Simulation summary

Compound & Symmetry & System & lab value & Theory & Remark & Result \\
\hline
TaFe & Pm-3m & spins parallel & - & GGA-PBEsol & - & density of states within about 0.4 eV of the Fermi level 0.826 states/eV per atom; spin polarisation near the Fermi level 58.68 %; largest spin moment on one atom 1.093 μB \\
tetragonal ZnPb₄SeTe₄ & I4/mmm & - & - & GGA-PBEsol & - & energy of formation -0.30 eV/atom \\
rock-salt YSb & Fm-3m & - & - & HSE06 & - & density of states within about 0.2 eV of the Fermi level 0.098 states/eV per atom \\
tetragonal Ti₃Bi₄O₁₂ & I4/mmm & under 2.5 GPa pressure & Ti3Bi4O12 (Fmmm) at ambient pressure: volume = 12.97 Å³/atom (diffraction) & PET-MAD-S 1.6 (machine-learned potential) & - & volume 12.3 Å³/atom \\
Heusler LuNi2Sn & Fm-3m & on the lattice of UNi2Sn & - & N12 & - & bulk modulus 107 GPa \\
cubic AgZn & Fd3̄m & - & AgZn (phase not stated): band gap = 0 eV (metallic, no gap) & r²SCAN+SOC & - & computed band gap 0.00 eV \\
PtCo5 & P-62m & - & - & BEEF-vdW & doubtful & magnetocrystalline anisotropy (positive for an easy axis) 0.044 meV/atom; magnetocrystalline anisotropy per volume (positive for an easy axis) 0.634 MJ/m³ \\
C20H8N2S4 & P21 & at 3 GPa & - & optPBE-vdW & - & mean electron mass 7.57 m_e \\